Simulation summary

AsITe (P3m1, trigonal) was studied in r2SCAN+D3(BJ), where its hole mass (harmonic mean over directions) equals 0.510 m_e. Within LDA, AgCaSb (Pnma, orthorhombic) (+1.5% isotropic strain within the (001) plane) is found to have a reflectance at 589 nm of 49.46 %, a refractive index at 589 nm of 4.706, an extinction coefficient at 589 nm of 2.166, a refractive index at 193 nm of 1.240 and an extinction coefficient at 193 nm of 1.784. Within HSE06+D3, GaYN2 (P-3m1) is found to have a volume of 14.1 Å³/atom. MoSe4Sn (C2/m, monoclinic) was studied in r2SCAN, where its density of states within about 0.2 eV of the Fermi level equals 0.544 states/eV per atom. O30Ti7W6 (P3, trigonal) was studied in HSE06, where its formation energy equals -2.55 eV/atom. Bi2Cd2CsRb (P4mm, tetragonal) was studied in r2SCAN, where its lowest optical phonon at the zone centre (negative if imaginary) equals 11.88 cm⁻¹. Within HSE06, AlAs3Ga3Sb (R3m, rhombohedral) ((0001)-plane biaxial strain: +2.4%, cell clamped out of plane) is found to have a theoretical band gap of 0.48 eV. Cs3F6In (Fm-3m, cubic) was studied in PET-MAD-S 1.6 (machine-learned potential), where its volume equals 22.9 Å³/atom. Within PBEsol, CuFe3 (P4/mmm, tetragonal) (in the Fe3Ir lattice) is found to have a density of states within about 0.2 eV of the Fermi level of 0.809 states/eV per atom, a mean Fermi velocity of 2.454 10⁵ m/s, a spin polarisation near the Fermi level of -45.22 % and a largest spin moment on one atom of 2.585 μB. Within rev-vdW-DF2, C22H12S4 (P-1) (remark: doubtful: it includes the strain energy of another functional's geometry) is found to have a formation energy of 0.05 eV/atom. CoPt3Ni4 (C2/m) was studied in PBEsol+DMFT, where its largest lasting moment of a d shell in the paramagnet equals 1.511 μB, its largest instantaneous moment of a d shell equals 1.865 μB and its mass enhancement of the quasiparticles equals 3.022. MnS6Y2Zr (R3, rhombohedral) was studied in PBEsol, where its magnetic moment equals 0.50 μB/atom. AlLu2O6Sc (C2/m, monoclinic) (uniaxial [010] strain of +1.5%) was studied in PBEsol, where its hole mass (harmonic mean over directions) equals 1.257 m_e, its energy relative to the unstrained cell equals 1.952 meV/atom and its uniaxial stress, positive in tension equals 3.763 GPa. Within HSE06, InTe2 (P-3m1, trigonal) is found to have a theoretical band gap of 0.00 eV. Within rVV10, CrTa3Zr2 (R-3m, rhombohedral) (uniaxial [1-100] strain of +2.4%) is found to have a density of states within about 0.2 eV of the Fermi level of 1.476 states/eV per atom. Pt2PbSi2 (P63/mmc) was studied in LDA, where its volume equals 18.0 Å³/atom. C6H5ClN2 (P-1, triclinic) was studied in HSE06+D3, where its theoretical band gap equals 3.52 eV. BaCoFeP2 (F222, orthorhombic) was studied in PBEsol+DMFT, where its largest lasting moment of a d shell in the paramagnet equals 0.188 μB, its largest instantaneous moment of a d shell equals 1.713 μB and its mass enhancement of the quasiparticles equals 1.244. Within EAM (force field), Al2CoNi (Pmma, orthorhombic) (-1% isotropic strain within the (010) plane) is found to have an energy relative to the unstrained cell of 1.801 meV/atom and a mean in-plane stress, positive in tension of -2.477 GPa. Li2TeF6 (P-31c) was studied in r2SCAN, where its electron effective mass equals 1.67 m_e. Al3As2In4P5 (R3m, rhombohedral) (at p = 2 GPa) was studied in PBEsol, where its volume equals 23.3 Å³/atom. Within SevenNet-0+D3(BJ) (machine-learned potential), AsGa5Sb4 (I-4, tetragonal) is found to have a lowest optical phonon at the zone centre (negative if imaginary) of 63.11 cm⁻¹. Within PBEsol, Co4NbW2 (I4mm, tetragonal) (in the NbW2Mo4 lattice) is found to have a magnetic moment of 0.65 μB/atom. Within MACE-MPA-0 (machine-learned potential), Ge2LaRu (P21/m, monoclinic) is found to have a volume of 20.9 Å³/atom. Within PBEsol, FeIrNbNi (Pmmm, orthorhombic) (-1.5% isotropic strain within the (001) plane) is found to have a mean in-plane stress, positive in tension of -5.765 GPa. Within r2SCAN, CdHgSe4Tl4 (P2/m, monoclinic) is found to have a formation energy of -0.37 eV/atom. C4H6N2S2Sn (Pmmn, orthorhombic) was studied in rVV10 (remark: doubtful), where its electron effective mass equals 0.73 m_e. Al2LuPd5 (I4/mmm, tetragonal) (in the NpPd5Al2 lattice) was studied in PBEsol+SOC, where its theoretical band gap equals 0.00 eV. BeSSe3Zn3 (Cm, monoclinic) was studied in PET-OMat-S (machine-learned potential), where its volume equals 21.1 Å³/atom. Within HSE12s, Co3Ge3NiSi (R3, rhombohedral) ((10-10)-plane biaxial strain: -2.4%, cell clamped out of plane) is found to have a theoretical band gap of 0.00 eV. Within PBEsol, CCdFKO3 (P-6m2, hexagonal) is found to have a theoretical band gap of 1.95 eV. As measured, it has an optical gap of 5.46 eV (powder, UV-vis diffuse reflectance). Within PBEsol, L10 NiPd (P4/mmm) is found to have an elastic constant C12 of 127.1 GPa, an elastic constant C13 of 181.2 GPa, an elastic constant C33 of 259.6 GPa, an elastic constant C44 of 122.4 GPa, a largest spin moment on one atom of 0.774 μB and a Poisson's ratio (Hill average) of 0.327.